Relaxed structures from a DFT study of Pb on Zn's site in ZnO (P63mc); neutral

They can include metastable forms, forms that only their symmetry keeps from distorting, and reference structures, such as a clean host or a free molecule. Many lattices were held, and may come from another functional.

A supercell with the defect (36 O, 1 Pb and 35 Zn atoms), relaxed in r2SCAN:
72
Lattice="9.7223 0 0 4.8612 8.4198 0 0 0 10.4402" pbc="T T T"
Zn 4.865 4.68 0.005
Pb 9.726 1.874 0.138
O 3.225 1.861 1.98
O 6.491 1.862 1.979
O 4.859 4.676 1.981
O 8.113 4.669 1.979
O 11.327 4.669 1.98
O 6.48 7.496 1.979
O 9.72 7.483 1.972
O 12.96 7.497 1.98
Zn 4.858 0.931 2.597
O 9.72 1.869 2.551
Zn 3.235 3.738 2.601
Zn 6.481 3.739 2.601
Zn 4.858 6.549 2.601
Zn 8.101 6.547 2.597
Zn 11.338 6.548 2.597
Zn 1.679 0.896 2.74
Zn 8.035 0.896 2.741
Zn 9.719 3.811 2.74
O 4.864 0.933 4.569
O 3.253 3.75 4.575
O 6.475 3.75 4.575
O 4.864 6.54 4.575
O 8.11 6.554 4.569
O 11.342 6.554 4.569
O 1.675 0.907 4.707
O 8.053 0.908 4.708
O 9.726 3.804 4.707
Zn 9.726 1.874 5.144
Zn 3.283 1.896 5.233
Zn 6.447 1.896 5.233
Zn 4.865 4.68 5.23
Zn 8.068 4.703 5.233
Zn 11.384 4.704 5.233
Zn 6.486 7.442 5.233
Zn 12.967 7.443 5.234
Zn 9.727 7.487 5.211
O 3.27 1.893 7.196
O 6.447 1.892 7.196
O 9.72 1.869 7.177
O 4.859 4.676 7.207
O 8.063 4.691 7.196
O 11.376 4.692 7.196
O 6.475 7.443 7.197
O 12.966 7.443 7.197
O 9.72 7.483 7.19
Zn 1.638 0.92 7.71
Zn 8.077 0.921 7.71
Zn 9.719 3.765 7.71
Zn 4.857 0.925 7.839
Zn 3.243 3.743 7.847
Zn 6.472 3.742 7.847
Zn 4.858 6.539 7.847
Zn 8.106 6.55 7.839
Zn 11.333 6.55 7.839
O 1.812 0.828 9.67
O 7.916 0.829 9.671
O 9.726 3.963 9.67
O 4.864 0.928 9.81
O 3.243 3.744 9.831
O 6.485 3.744 9.831
O 4.864 6.551 9.831
O 8.114 6.556 9.81
O 11.337 6.556 9.81
Zn 3.281 1.869 10.438
Zn 6.449 1.87 10.437
Zn 8.092 4.714 10.437
Zn 11.361 4.714 10.438
Zn 6.508 7.457 10.437
Zn 9.727 7.487 10.432
Zn 12.945 7.458 10.438

A supercell with the defect (96 O, 1 Pb and 95 Zn atoms), relaxed in r2SCAN:
192
Lattice="12.9631 0 0 6.4815 11.2264 0 0 0 15.6603" pbc="T T T"
Zn 3.311 1.869 0
Zn 6.482 1.883 0.009
Zn 9.653 1.867 -0.001
Zn 4.864 4.679 -0.001
Zn 8.102 4.679 -0.001
Zn 11.313 4.739 0.001
Zn 14.617 4.74 0
Zn 6.482 7.484 0
Zn 9.713 7.479 0.009
Zn 16.214 7.479 0.009
Zn 8.14 10.234 0
Zn 17.786 10.232 -0.001
Pb 12.962 1.87 0.084
O 3.236 1.865 1.983
O 6.481 1.875 1.989
O 9.728 1.864 1.982
O 4.855 4.674 1.982
O 8.108 4.673 1.982
O 11.351 4.676 1.983
O 14.576 4.676 1.983
O 6.481 7.491 1.982
O 9.718 7.482 1.989
O 12.963 7.481 1.978
O 16.208 7.482 1.989
O 8.105 10.298 1.983
O 11.34 10.292 1.978
O 14.586 10.292 1.977
O 17.821 10.298 1.982
O 12.964 1.87 2.458
Zn 4.866 0.933 2.613
Zn 8.097 0.933 2.613
Zn 3.235 3.738 2.617
Zn 6.481 3.746 2.61
Zn 9.728 3.738 2.617
Zn 4.865 6.546 2.61
Zn 8.098 6.546 2.609
Zn 11.341 6.553 2.614
Zn 14.584 6.554 2.614
Zn 6.481 9.362 2.616
Zn 9.726 9.351 2.614
Zn 12.963 9.355 2.6
Zn 16.2 9.352 2.613
Zn 1.68 0.901 2.726
Zn 11.284 0.901 2.725
Zn 12.964 3.809 2.726
O 4.867 0.937 4.591
O 8.098 0.937 4.591
O 3.243 3.743 4.597
O 6.482 3.744 4.588
O 9.722 3.743 4.597
O 4.863 6.549 4.588
O 8.101 6.548 4.588
O 11.34 6.552 4.591
O 14.587 6.553 4.591
O 6.482 9.354 4.597
O 9.725 9.351 4.591
O 12.964 9.356 4.581
O 16.203 9.351 4.591
O 1.663 0.912 4.693
O 11.302 0.912 4.693
O 12.964 3.79 4.693
Zn 6.483 1.875 5.219
Zn 12.964 1.871 5.181
Zn 4.867 4.681 5.219
Zn 8.099 4.681 5.219
Zn 6.483 7.48 5.218
Zn 9.72 7.483 5.219
Zn 12.964 7.487 5.214
Zn 16.208 7.483 5.219
Zn 11.345 10.29 5.214
Zn 14.582 10.29 5.214
Zn 3.269 1.883 5.259
Zn 9.697 1.882 5.258
Zn 11.321 4.695 5.258
Zn 14.608 4.696 5.259
Zn 8.107 10.263 5.258
Zn 17.821 10.262 5.259
O 3.251 1.875 7.232
O 6.481 1.874 7.197
O 9.711 1.875 7.232
O 12.963 1.871 7.192
O 4.867 4.681 7.196
O 8.095 4.681 7.196
O 11.333 4.685 7.232
O 14.592 4.685 7.233
O 6.481 7.476 7.196
O 9.719 7.482 7.197
O 12.962 7.488 7.193
O 16.206 7.482 7.197
O 8.104 10.279 7.232
O 11.345 10.289 7.193
O 14.58 10.289 7.193
O 17.822 10.279 7.232
Zn 1.614 0.939 7.82
Zn 4.871 0.927 7.832
Zn 8.091 0.928 7.832
Zn 11.348 0.938 7.819
Zn 3.254 3.749 7.836
Zn 6.481 3.742 7.833
Zn 9.708 3.749 7.835
Zn 12.963 3.735 7.82
Zn 4.861 6.548 7.833
Zn 8.101 6.548 7.833
Zn 11.343 6.561 7.832
Zn 14.581 6.561 7.832
Zn 6.481 9.339 7.835
Zn 9.733 9.349 7.832
Zn 16.191 9.35 7.832
Zn 12.962 9.355 7.829
O 1.621 0.936 9.81
O 4.872 0.929 9.807
O 8.092 0.929 9.807
O 11.343 0.936 9.81
O 6.482 3.745 9.812
O 12.964 3.743 9.811
O 3.255 3.751 9.808
O 9.71 3.751 9.808
O 4.863 6.549 9.811
O 8.101 6.549 9.811
O 11.344 6.562 9.807
O 14.583 6.562 9.807
O 6.483 9.341 9.807
O 9.734 9.351 9.807
O 12.964 9.356 9.807
O 16.193 9.351 9.806
Zn 3.253 1.876 10.407
Zn 6.482 1.874 10.441
Zn 9.712 1.876 10.407
Zn 12.964 1.872 10.432
Zn 11.334 4.687 10.407
Zn 14.594 4.687 10.407
Zn 9.721 7.484 10.441
Zn 12.964 7.489 10.443
Zn 16.207 7.484 10.441
Zn 8.105 10.28 10.407
Zn 11.347 10.29 10.442
Zn 14.581 10.29 10.442
Zn 17.823 10.28 10.406
Zn 4.868 4.682 10.451
Zn 8.098 4.682 10.45
Zn 6.483 7.479 10.45
O 3.267 1.887 12.384
O 6.481 1.876 12.417
O 9.695 1.887 12.383
O 12.962 1.871 12.433
O 4.865 4.68 12.429
O 8.097 4.68 12.429
O 11.315 4.692 12.384
O 14.61 4.692 12.384
O 6.481 7.479 12.429
O 9.718 7.482 12.417
O 12.962 7.484 12.42
O 16.207 7.482 12.416
O 8.1 10.26 12.383
O 11.342 10.291 12.42
O 14.582 10.29 12.42
O 17.824 10.259 12.382
Zn 1.659 0.913 12.953
Zn 4.864 0.936 13.044
Zn 8.097 0.936 13.044
Zn 11.302 0.912 12.951
Zn 3.24 3.742 13.043
Zn 9.721 3.742 13.043
Zn 12.962 3.787 12.954
Zn 11.34 6.551 13.045
Zn 14.585 6.551 13.044
Zn 6.481 9.355 13.043
Zn 9.723 9.352 13.044
Zn 16.202 9.352 13.043
Zn 6.481 3.74 13.052
Zn 4.858 6.55 13.052
Zn 8.103 6.55 13.052
Zn 12.962 9.355 13.051
O 1.852 0.804 14.905
O 11.11 0.801 14.903
O 12.965 4.008 14.905
O 4.903 0.927 15.022
O 8.06 0.927 15.022
O 3.238 3.741 15.034
O 6.482 3.748 15.035
O 9.727 3.74 15.034
O 4.867 6.547 15.035
O 8.097 6.546 15.035
O 11.329 6.589 15.022
O 14.597 6.59 15.022
O 9.75 9.323 15.022
O 16.175 9.323 15.021
O 6.482 9.36 15.033
O 12.963 9.355 15.029
Zn 12.963 7.489 15.652
Zn 11.346 10.289 15.652
Zn 14.58 10.289 15.651

A supercell with the defect (36 O, 1 Pb and 35 Zn atoms), relaxed in HSE06 with r2SCAN's correction to the forces for the k-mesh:
72
Lattice="9.7644 0 0 4.8822 8.4562 0 0 0 10.4873" pbc="T T T"
Zn 4.886 4.701 0.005
Pb 9.765 1.88 0.118
O 3.243 1.87 1.991
O 6.518 1.87 1.992
O 4.881 4.696 1.99
O 8.147 4.691 1.991
O 11.379 4.692 1.992
O 6.509 7.528 1.991
O 9.762 7.515 1.983
O 13.016 7.528 1.992
O 9.763 1.879 2.518
Zn 4.88 0.935 2.612
Zn 3.25 3.755 2.614
Zn 6.51 3.755 2.614
Zn 4.88 6.578 2.614
Zn 8.137 6.576 2.612
Zn 11.387 6.577 2.612
Zn 1.681 0.905 2.744
Zn 8.079 0.906 2.745
Zn 9.762 3.822 2.745
O 4.884 0.936 4.594
O 3.266 3.765 4.599
O 6.504 3.765 4.598
O 4.885 6.569 4.598
O 8.143 6.58 4.593
O 11.39 6.581 4.593
O 1.676 0.914 4.72
O 8.093 0.915 4.72
O 9.767 3.814 4.72
Zn 9.768 1.882 5.177
Zn 9.767 7.518 5.237
Zn 3.292 1.9 5.255
Zn 6.478 1.9 5.255
Zn 4.886 4.7 5.251
Zn 8.106 4.72 5.255
Zn 11.428 4.721 5.255
Zn 6.514 7.479 5.255
Zn 13.022 7.479 5.254
O 3.283 1.9 7.228
O 6.478 1.899 7.227
O 9.763 1.878 7.218
O 4.881 4.696 7.24
O 8.101 4.711 7.228
O 11.424 4.712 7.228
O 6.504 7.478 7.228
O 9.763 7.515 7.226
O 13.022 7.478 7.227
Zn 1.649 0.923 7.754
Zn 8.111 0.923 7.753
Zn 9.762 3.784 7.754
Zn 4.88 0.932 7.874
Zn 3.258 3.76 7.88
Zn 6.502 3.759 7.88
Zn 4.88 6.569 7.879
Zn 8.14 6.578 7.874
Zn 11.384 6.578 7.874
O 1.811 0.837 9.725
O 7.954 0.835 9.723
O 9.767 3.969 9.725
O 4.884 0.933 9.856
O 3.257 3.76 9.874
O 6.513 3.76 9.874
O 4.885 6.58 9.874
O 8.148 6.584 9.856
O 11.386 6.583 9.856
Zn 3.294 1.877 10.486
Zn 6.475 1.877 10.486
Zn 8.126 4.735 10.485
Zn 11.409 4.735 10.486
Zn 6.536 7.489 10.485
Zn 9.768 7.52 10.479
Zn 13 7.489 10.486

A supercell with the defect (36 O, 1 Pb and 35 Zn atoms), relaxed in PBEsol with r2SCAN's correction to the forces for the k-mesh:
72
Lattice="9.708 0 0 4.854 8.4074 0 0 0 10.449" pbc="T T T"
Zn 3.277 1.87 0.004
Zn 6.438 1.869 0.005
Zn 4.859 4.674 0.007
Zn 8.077 4.706 0.004
Zn 11.348 4.707 0.004
Zn 6.495 7.445 0.004
Zn 12.928 7.445 0.004
Pb 9.711 1.871 0.125
O 3.225 1.861 1.982
O 6.479 1.86 1.983
O 4.852 4.668 1.981
O 8.098 4.663 1.983
O 11.315 4.664 1.982
O 6.47 7.482 1.982
O 9.705 7.471 1.972
O 12.942 7.483 1.982
O 9.707 1.866 2.496
Zn 4.851 0.927 2.605
Zn 3.232 3.733 2.609
Zn 6.47 3.733 2.609
Zn 4.851 6.537 2.609
Zn 8.09 6.537 2.604
Zn 11.32 6.538 2.605
Zn 1.677 0.895 2.732
Zn 8.026 0.896 2.732
Zn 9.706 3.805 2.732
O 4.857 0.931 4.574
O 3.248 3.745 4.58
O 6.466 3.745 4.58
O 4.858 6.531 4.58
O 8.098 6.544 4.574
O 11.324 6.546 4.574
O 1.666 0.911 4.698
O 8.05 0.912 4.698
O 9.712 3.791 4.698
Zn 3.275 1.891 5.237
Zn 6.441 1.891 5.237
Zn 9.714 1.873 5.163
Zn 4.859 4.674 5.239
Zn 8.06 4.695 5.237
Zn 11.365 4.696 5.237
Zn 6.477 7.436 5.237
Zn 12.948 7.437 5.236
Zn 9.712 7.476 5.222
O 3.262 1.888 7.2
O 6.439 1.887 7.2
O 9.705 1.867 7.185
O 4.851 4.668 7.214
O 8.053 4.682 7.2
O 11.356 4.684 7.2
O 6.465 7.435 7.2
O 12.946 7.435 7.199
O 9.704 7.471 7.198
Zn 1.636 0.918 7.727
Zn 8.064 0.919 7.725
Zn 9.704 3.759 7.726
Zn 4.849 0.925 7.848
Zn 8.091 6.539 7.848
Zn 11.317 6.54 7.848
Zn 3.237 3.737 7.854
Zn 6.463 3.736 7.854
Zn 4.85 6.53 7.854
O 1.81 0.828 9.685
O 7.903 0.827 9.684
O 9.712 3.957 9.685
O 4.856 0.927 9.817
O 3.239 3.739 9.836
O 6.476 3.738 9.836
O 4.856 6.542 9.836
O 8.1 6.545 9.818
O 11.321 6.546 9.817
Zn 9.711 7.476 10.442
